Simulation summary

Crystal  Symmetry  Case  Theory  Calculated E_g [eV]  measured
Rb2P3  Fmmm  -  HSE06  1.36  -
Mg4SnGe11Se24  R3, rhombohedral  -  HSE06  0.71  -
Mg3Sn3Sb2I12  P3m1, trigonal  start: r²SCAN  GW (G0W0 from r²SCAN)  1.55  -
Rb2BaMo2O8  R-3m, rhombohedral  -  HSE06  6.02  optical gap 4.4 eV (UV/Vis-NIR absorption edge)